C8H24F6N7NiP (P-1): theory against experiment

Volume: calculated: r²SCAN+rVV10 8.12 Å³/atom | expt.: 9.01 Å³/atom (293 K, diffraction)